Calculated properties

1. orthorhombic PbSrO3 (Pnma, orthorhombic): HSE06 calculated band gap 1.41 eV; vs experiment: band gap 1.76 eV (optical)
2. SnAs3 (R-3m, rhombohedral): r²SCAN formation energy -0.04 eV per atom
3. Bi2Mg (C2/m, monoclinic): r²SCAN+rVV10 magnetic moment 0.00 μB per atom
4. TlGe3SbTe5 (R3m, rhombohedral): the study of doping limits (r²SCAN+rVV10, against HSE06's band edges) n-type doping limit below the conduction-band bottom 0.589 eV, p-type doping limit above the valence-band top -0.17 eV
5. Al3Ba3N5 (P-1, triclinic): r²SCAN electron effective mass 1.25 electron masses
6. ordered Hg0.2Zn0.8Te0.2Se0.8 (Imm2, orthorhombic): r²SCAN formation energy -0.67 eV per atom
7. Sn6SiO8 (F-43m, cubic): r²SCAN+rVV10 shear modulus 23 GPa, Young's modulus 58 GPa
8. NaSH (110) surface (P21/m, monoclinic): r²SCAN+rVV10 surface energy 0.25 J/m²
9. Al3NiHf2 (R-3m, rhombohedral): r²SCAN density 8.53 g/cm³, energy above competing phases 11 meV/atom, cohesive energy 5.28 eV/atom, states at Fermi level 0.32 per eV per atom
10. Ir3Cr (111) surface (Pm-3m, cubic): r²SCAN surface energy 2.65 J/m²
11. Sc6WO12 (R-3), (0001) surface: HSE06, as a correction to r²SCAN+rVV10 ionisation energy by HSE06 7.75 eV, electron affinity by HSE06 at the most stable face 3.07 eV
12. MgCdSi2P4 (I-4): r²SCAN density 3.13 g/cm³, cohesive energy 3.62 eV/atom
13. FeMn3Si4 (R3, rhombohedral): r²SCAN calculated band gap 0.00 eV
14. Ti2LuNaO6 (Pmc21, orthorhombic): HSE06 calculated band gap 4.58 eV
15. Co7Al3 (C2/m), (31-2) surface: r²SCAN surface energy 2.24 J/m²
16. ScF3 (P6/mmm, hexagonal): r²SCAN+rVV10 density 2.39 g/cm³, energy above competing phases 20 meV/atom, cohesive energy 5.98 eV/atom; vs experiment: ScF3 (Pm-3m): density 2.53 g/cm³ (293 K), cohesive energy 5.86 eV per atom (heats of formation)